211 MAX phase Nb$_{2}$AlC was studied in PBE, where its bulk modulus equals 174 GPa. In the lab, it shows a bulk modulus of 165 GPa (sound velocities).
Sr(NO$_{3}$)$_{2}$ (Pa$\bar{3}$) was studied in BLYP, where its bulk modulus equals 25 GPa. When Sr(NO3)2 (Pa-3) is measured, the bulk modulus is 33.7 GPa (at 293 K).
Within B3LYP, B1 SrO is found to have a bulk modulus of 88 GPa. In the lab, it shows a bulk modulus of 91.21 GPa (rock salt, single crystal, 298 K, adiabatic, ultrasonic pulse).
hcp Tb (P6$_{3}$/mmc) was studied in vdW-DF3-opt2, where its bulk modulus equals 42 GPa. Measurements on it find a bulk modulus of 40 GPa.
Within PBE, B1 CeS is found to have a bulk modulus of 77 GPa. In experiments on it, the bulk modulus is 82 GPa (powder, isothermal, static compression).
Within PBE+D3, eulytite (Bi$_{4}$Si$_{3}$O$_{12}$) is found to have a bulk modulus of 66 GPa.
Within r²SCAN, Reuss's bound, as under hydrostatic pressure, CrOCl (Pmmn) is found to have a bulk modulus of 15 GPa. Measurements on CrOCl (Pmmn) find a bulk modulus of 29 GPa (orthorhombic FeOCl-type layered ambient phase, single crystal, single-crystal x-ray diffraction in diamond anvil cell).
Within OFR2, beta1-Ni$_{3}$Si is found to have a bulk modulus of 242 GPa.
Within BLYP, chalcopyrite ZnGeAs$_{2}$ is found to have a bulk modulus of 49 GPa.
Within HSE06+D3, alpha-B$_{6}$O is found to have a bulk modulus of 247 GPa. Measurements on it find a bulk modulus of 181 GPa.
Within revPBE+D3, andradite (Ca$_{3}$Fe$_{2}$Si$_{3}$O$_{12}$) is found to have a bulk modulus of 140 GPa. Measurements on it find a bulk modulus of 159 GPa (andradite (garnet), single crystal, single-crystal X-ray diffraction).
Within PBE0, Mg7Si4O14(OH)2 (C2) is found to have a bulk modulus of 143 GPa. As measured, Mg1.75SiH0.5O4 (alloy, hydrous wadsleyite, Imma) has a bulk modulus of 153 GPa (single crystal, isothermal, K' fixed at 4, high-pressure X-ray diffraction).
Within rev-vdW-DF2, Hf$_{2}$SnC MAX phase is found to have a bulk modulus of 146 GPa. In the lab, it shows a bulk modulus of 169 GPa (211 MAX phase, hexagonal, powder, 300 K, high-pressure energy-dispersive XRD in DAC).
Within HSEsol, 1T-TiSe$_{2}$ is found to have a bulk modulus of 31 GPa.
Within BEEF-vdW, cubic AlAs is found to have a bulk modulus of 66 GPa. In the lab, AlAs (F-43m) shows a bulk modulus of 74 GPa (zincblende).
Within r²SCAN+D4, gamma'-MoC is found to have a bulk modulus of 354 GPa.
alpha-NiS was studied in r²SCAN0, where its bulk modulus equals 111 GPa. In the lab, NiS (P63/mmc) shows a bulk modulus of 156 GPa (NiAs type, diamond-anvil powder XRD).
Within PBE+D3, EuIrGe3 (I4mm) is found to have a bulk modulus of 102 GPa. In experiments on it, the bulk modulus is 100 GPa (powder, 295 K, synchrotron XRD to 38 GPa in neon).
Within vdW-DF-cx, altaite (PbTe) is found to have a bulk modulus of 44 GPa. As measured, it has a bulk modulus of 45.6 GPa (rock salt, 0 K, ultrasonic wave velocity in single crystal).
Within PBEsol, α-Ti$_{2}$O$_{3}$ is found to have a bulk modulus of 232 GPa. When it is measured, the bulk modulus is 207.6 GPa (adiabatic).
Within r2SCAN, Be (P6$_{3}$/mmc) is found to have a bulk modulus of 125 GPa. Experimentally, Be (P63/mmc) has a bulk modulus of 115 GPa (hcp).
Li$_{2}$B$_{4}$O$_{7}$ (I4$_{1}$cd) was studied in vdW-DF-cx, Reuss's bound, as under hydrostatic pressure, where its bulk modulus equals 36 GPa.
Th3P4-type La$_{3}$S$_{4}$ was studied in PBEsol, where its bulk modulus equals 86 GPa. As measured, La3S4 (I-43d) has a bulk modulus of 74 GPa.
Within rev-vdW-DF2, monoclinic CaSi$_{2}$O$_{5}$ is found to have a bulk modulus of 168 GPa. Experiment gives it a bulk modulus of 178.2 GPa (titanite structure, A2/a, isothermal, high-pressure phase, K' fixed at 4, high-pressure X-ray diffraction).